{"formula": "Ag₃Cu₂NiIn₂", "sg": "R3m, No. 160", "case": "external pressure of 15 GPa", "xc": "DFT-r2SCAN", "atomic volume [A^3/atom]": 14.4}
{"formula": "Mo2Ru5", "sg": "R-3m", "xc": "DFT-r2SCAN", "atomic volume [A^3/atom]": 14.2}
{"formula": "Bi3SbTe6", "sg": "R-3m", "case": "at 2 GPa", "xc": "r2SCAN+rVV10", "atomic volume [A^3/atom]": 32.7}
{"formula": "Ba₂Mg₆Si₂Ge", "sg": "Ima2, No. 46", "xc": "DFT-PBEsol", "atomic volume [A^3/atom]": 25.3}
{"formula": "CuAg₆", "sg": "R3̄m, No. 166", "case": "external pressure of 10 GPa", "xc": "PET-MAD-S 1.6 (machine-learned potential)", "atomic volume [A^3/atom]": 15.3}
{"formula": "In₃GaAl₂P₆", "sg": "C222, No. 21", "xc": "SevenNet-l3i5 (machine-learned potential)", "atomic volume [A^3/atom]": 23.6}
{"formula": "ordered Zn₀.₇₅Hg₀.₂₅S", "sg": "Pmm2, No. 25", "xc": "DFT-HSE06", "atomic volume [A^3/atom]": 21.3}
{"formula": "BaRh₂Sn", "sg": "Pmmn, No. 59", "xc": "DFT-r2SCAN", "atomic volume [A^3/atom]": 24.7}
{"formula": "Nb3MoRu2", "sg": "P4/mmm", "case": "+2% biaxial strain in the (001) plane", "xc": "DFT-r2SCAN", "atomic volume [A^3/atom]": 16.5}
{"formula": "GaAl4B3N8", "sg": "P3m1", "xc": "r2SCAN+D3(BJ)", "atomic volume [A^3/atom]": 13.1}
{"formula": "Al₄BN₄As", "sg": "R3m, No. 160", "case": "external pressure of 1 GPa", "xc": "DFT-PBEsol", "atomic volume [A^3/atom]": 11.4}
{"formula": "Sc5Bi4Te", "sg": "Immm", "xc": "DFT-r2SCAN", "atomic volume [A^3/atom]": 26.9}
{"formula": "Cr3Ga", "sg": "Pm-3n", "experimental value": "volume 12.58 Å³/atom (diffraction)", "xc": "MS-PBEl", "atomic volume [A^3/atom]": 11.7}
{"formula": "AgCuCl₆", "sg": "R3̄, No. 148", "case": "external pressure of 3 GPa", "xc": "DFT-PBEsol", "atomic volume [A^3/atom]": 19.6}
{"formula": "KSnAs", "sg": "P6₃mc, No. 186", "experimental value": "volume 31.21 Å³/atom (diffraction)", "xc": "DFT-PBEsol", "atomic volume [A^3/atom]": 31.0}
{"formula": "anti-rutile dititanium nitride", "case": "under biaxial strain of +1.2% in the (100) plane", "experimental value": "unstrained Ti2N (P42/mnm): volume 12.37 Å³/atom (diffraction)", "xc": "DFT-HSE06", "atomic volume [A^3/atom]": 12.2}
{"formula": "gamma titanium aluminide", "xc": "DFT-PBEsol", "atomic volume [A^3/atom]": 15.8}
{"formula": "MgWMn2B4", "sg": "Pmmm", "xc": "DFT-r2SCAN", "atomic volume [A^3/atom]": 9.6}
{"formula": "LiGaSnSe4", "sg": "Ama2", "xc": "DFT-HSE06", "atomic volume [A^3/atom]": 26.6}
{"formula": "ordered Ta₁.₅Nb₀.₅O₅", "sg": "Cm, No. 8", "case": "under biaxial strain of +0.8% in the (001) plane", "xc": "DFT-r2SCAN", "atomic volume [A^3/atom]": 14.0}
{"formula": "B1 neptunium monosulfide", "case": "under biaxial strain of +2.4% in the (001) plane", "xc": "SevenNet-0 (machine-learned potential)", "atomic volume [A^3/atom]": 21.9}
{"formula": "FePd₆Sb", "sg": "P4/mmm, No. 123", "case": "under biaxial strain of +1.5% in the (001) plane", "xc": "DFT-PBEsol", "atomic volume [A^3/atom]": 15.2}
{"formula": "Fe₄Co₃Mn", "sg": "Pmmm, No. 47", "xc": "DFT-PBEsol", "remark": "doubtful", "atomic volume [A^3/atom]": 10.3}
{"formula": "YPd₂Al", "sg": "P6₃/mmc, No. 194", "case": "under biaxial strain of +2% in the (0001) plane", "xc": "BLYP", "atomic volume [A^3/atom]": 20.3}
{"formula": "carbon dioxide", "sg": "Cmce, No. 64", "case": "external pressure of 1 GPa", "experimental value": "CO2 (Pa-3) at ambient pressure: volume 14.82 Å³/atom (150 K, diffraction)", "xc": "optB86b-vdW", "atomic volume [A^3/atom]": 13.0}
{"formula": "orthorhombic cesium lead bromide", "sg": "Pnma, No. 62", "case": "under biaxial strain of -1.5% in the (010) plane", "experimental value": "unstrained CsPbBr3 (Pnma): volume 39.83 Å³/atom (diffraction)", "xc": "PET-MAD-S 1.6 (machine-learned potential)", "atomic volume [A^3/atom]": 37.8}
{"formula": "lanthanum arsenate", "sg": "I4₁/a, No. 88", "xc": "MACE-MPA-0 (machine-learned potential)", "atomic volume [A^3/atom]": 13.7}
{"formula": "Mg₂PdAl", "sg": "P4/mmm, No. 123", "case": "-2.4% [100] uniaxial strain", "xc": "EAM (force field)", "atomic volume [A^3/atom]": 18.5}
{"formula": "potassium metathiosilicate", "sg": "C2/m, No. 12", "xc": "SG4", "atomic volume [A^3/atom]": 27.2}
{"formula": "C₈H₁₀S₄", "sg": "P2₁, No. 4", "xc": "rVV10", "atomic volume [A^3/atom]": 11.3}
{"formula": "yttrium oxybromide", "sg": "P4/nmm, No. 129", "xc": "rev-vdW-DF2", "atomic volume [A^3/atom]": 20.2}
{"formula": "C₁₈H₁₀Cl₂Bi₂", "sg": "P2₁/c, No. 14", "xc": "r2SCAN+D3(BJ)", "atomic volume [A^3/atom]": 13.5}